Simulation summary

Formula & Symmetry & Case & expt. & Functional & Remark & Result \\
\hline
C1 Hf1 Mo2 N3 Ti1 & P3m1 & uniaxially strained by +2.4% along [1$\bar{1}$00] & - & GGA-PBE & - & density of states within about 0.2 eV of the Fermi energy 0.669 states/eV per atom; strain-induced change in total energy 5.801 meV per atom; σ (uniaxial, tension positive) 7.803 GPa \\
TaNbN2 & P-6m2 & P-6m2 order with 62% unlike pairs & - & PET-MAD-S 1.6 (machine-learned potential) & - & heat of formation -1.37 eV per atom \\
Ba3 O7 Sn2 & I4/mmm & - & - & optB88-vdW & doubtful & hole conductivity effective mass (directional harmonic mean) 1.519 m_e \\
NbSeS & - & sheet & - & GGA-PBE & - & heat of formation -0.96 eV per atom \\
HfTi2SiO8 & C2/m & +2% biaxial strain in the (001) plane & - & mBJ & - & CBM effective mass 1.60 m_e \\
GaAl2N3 & P3m1 & - & GaAl2N3 (alloy, P63mc): band gap 4.87 eV (film, optical transmittance and reflectance) & GW (G0W0 from PBEsol) & - & calculated lowest direct band-gap energy E$_{dir}$ 4.375 eV \\
ZrVMoSi6 & P2 & +0.8% biaxial strain in the (001) plane & - & GGA-PBEsol & - & volume per atom 14.2 A^3/atom \\
BaAl2ZrO6 & P21/m & - & - & HSE06@PBE & - & calculated band gap 4.07 eV \\
Ba2 S6 Sb1 Ta1 & R$\bar{3}$ & - & - & PET-OMat-S (machine-learned potential) & without LO-TO splitting & highest-frequency Γ mode without LO–TO splitting 384 cm⁻¹ \\
tetragonal GeO$_2$ & - & - & electronic permittivity 4.4 (along c), refractive index 2.05 (tetragonal, rutile) & r²SCAN & - & frequency of the lowest Γ-point optical mode (negative values denote imaginary frequencies) 165.9 cm⁻¹; mean electronic dielectric constant ε$_∞$ 4.019; direction-averaged n(0) 2.005 \\
O1 Ti1 & Fm$\bar{3}$m & - & - & MACE-MPA-0 (machine-learned potential) & - & energy per atom referenced to the C2/m structure 74.25 meV per atom \\
C5 Si4 Ta2 & R$\bar{3}$m & - & - & rVV10 & - & calculated band gap 0.00 eV \\
C2 N3 Ti5 & I4/mmm & - & - & GGA-PBE & - & density of states within about 0.2 eV of the Fermi energy 0.336 states/eV per atom \\
K1 Mo1 S2 & P$\bar{1}$ & uniaxially strained by +1% along [100] & - & GGA-PBEsol & - & volume per atom 19.1 A^3/atom \\
C4 Si5 Sn1 & R3m & under 4.5 GPa pressure & - & GFN1-xTB (tight binding) & - & density of states within about 0.2 eV of the Fermi energy 0.134 states/eV per atom \\
Bi1 Ge2 Sb3 Se8 & C222 & - & - & LDA & - & heat of formation -0.16 eV per atom \\